Computed values

We ran DFT (PBEsol) on AgInSe₂ (silver indium selenide) [R3̄m] and found that its volume is 21.7 A^3/atom. When AgInSe2 (I-42d) is measured, the volume is 27.00 Å³/atom (diffraction).
When C54 TiGe2 [Fddd] (+3% uniaxial strain along [100]) is calculated with HSE06 hybrid DFT, the volume is 16.0 A^3/atom. Measurements on unstrained TiGe2 (Fddd) find a volume of 15.97 Å³/atom (diffraction).
We ran BEEF-vdW on B₂Al₂AsSb₃ [Fmm2] and found that its volume is 22.8 A^3/atom.
We ran HSE06 hybrid DFT on VGe₂ (vanadium digermanide) [I4/mmm] and found that its volume is 14.3 A^3/atom.
When V₅Ta₄ [I4/mmm] is calculated with r2SCAN meta-GGA, the volume is 15.5 A^3/atom.
When Y₈ON [C2] (biaxially strained by -1.5% in the (010) plane) is calculated with DFT (PBEsol), the volume is 27.3 A^3/atom.
We ran PET-OMat-S (machine-learned potential) on Ba3CaTe4 [P4/mmm] and found that its volume is 41.9 A^3/atom.
When FeKO₆I [P312] (at p = 5 GPa) is calculated with MACE-MPA-0 (machine-learned potential), the volume is 14.2 A^3/atom.